Computed values

Calculations on LaOs2Hg2C [P4/mmm] with PET-OMAD-S (machine-learned potential) yield a cell volume per atom of 17.8 Å3/atom. With PBEsol, we obtain for Ti3Ru2Ir [I4/mmm] (I4/mmm order with 56% unlike pairs) a cell volume per atom of 14.2 Å3/atom. Calculations on ordered Sr0.2Ca0.8O [C2/m] with rigid-ion Morse (force field) yield a cell volume per atom of 14.2 Å3/atom. As measured, unstrained BaSi2 (P-3m1) has a volume of 25.20 Å³/atom (diffraction). Calculations on trigonal barium disilicide (uniaxial strain ∥ [1-100]: -2%) with CHGNet 0.3.0 (machine-learned potential) yield a cell volume per atom of 25.8 Å3/atom.